DFT results

We ran MACE-MPA-0 (machine-learned potential) on Al$_2$LuYO$_6$ [P-3m1, trigonal] (-1% (10-10) biaxial strain) and found that its volume is 11.6 Å³/atom.
We ran PBE+D3(BJ) on ordered GaTe$_{0.5}$Se$_{0.5}$ [P-3m1, trigonal] and found that its volume is 27.3 Å³/atom.
We ran PET-OMat-S (machine-learned potential) on MnTaB$_2$ [Amm2, orthorhombic] and found that its volume is 10.0 Å³/atom.
We ran PET-OMat-S (machine-learned potential) on gold dioxide [Fd-3m, cubic] and found that its volume is 16.9 Å³/atom.
When AlGa$_2$N$_3$ [P3m1, trigonal] is calculated with DFT (PBEsol), the volume is 11.1 Å³/atom.
When ordered Hf$_{0.5}$Zr$_{0.5}$NbO$_4$ [Pmm2, orthorhombic] is calculated with DFT (PBE), the volume is 11.1 Å³/atom.
When CuLi$_3$ [Pm-3m, cubic] is calculated with DFT (PBE), the volume is 15.1 Å³/atom.
When NaCuO [I4/mmm] is calculated with PET-OMAD-S (machine-learned potential), the volume is 15.0 Å³/atom. When NaCuO (I4/mmm) is measured, the volume is 15.27 Å³/atom (diffraction).